Computed values

## hexagonal BN, +2% strain along the [1-100] axis, no transverse cell relaxation
GFN1-xTB (tight binding) results
strain energy Es: 9.328 meV atom⁻¹
stress along the uniaxial loading direction (positive for tension): 15.98 GPa

## β-ZrNI, -0.5% (0001) biaxial strain
PBE+D3(BJ) results
hole eff. mass (directional harmonic avg.): 0.600 m_e
strain energy Es: 0.764 meV atom⁻¹
avg. in-plane stress (+ = tension): -1.104 GPa

## Sb2S3 [R-3m]
revPBE+D3 results
V/N: 24.7 Å³/atom
observed: Sb2S3 (Pnma): volume = 24.37 Å³/atom (diffraction)

## Ge5C3 [P-43m], on the lattice of Si5C3
PBE results
average nearest-neighbor distance ⟨dNN⟩: 1.998 angstrom
⟨dNN⟩ (Ge site, 4-fold coordination): 2.058 angstrom